In experiments on CdO (Fm-3m), the smallest direct gap is 2.28 eV (100 K, thermoreflectance). We ran M05 on CdO in No. 216 and found that its theoretical direct band gap is 2.210 eV. When CSe2 in P42/mnm (at 0.5 GPa) is calculated with HSE12s, the theoretical direct band gap is 2.781 eV. We ran DFT (LDA) on Rb3SiTe3 in No. 12 (at the lattice parameters of K3SiTe3) and found that its theoretical direct band gap is 1.925 eV. When Cd5ZnS3Te3 in Cm is calculated with TPSSh, the theoretical direct band gap is 1.406 eV. We ran DFT-HSE06 on Mg2Hg3Te5 in I-4m2 (+1.6% biaxial strain in the (001) plane) and found that its theoretical direct band gap is 0.989 eV, its strain energy Es is 2.234 meV/atom and its average in-plane stress (tensile positive) is 0.638 GPa. When C8H2Cl4O4 in No. 12 (pressure: 4.5 GPa) is calculated with HSE06+D3, the theoretical direct band gap is 4.300 eV and the reciprocal of the direction-averaged inverse hole effective mass is 2.776 m₀. When SrB2PtO6 in R-3 is calculated with Hartree-Fock, the theoretical direct band gap is 13.68 eV. We ran sX-LDA on C2H6Cd in P21/c (+2.25% shear strain between [010] and [100]) and found that its theoretical direct band gap is 4.305 eV.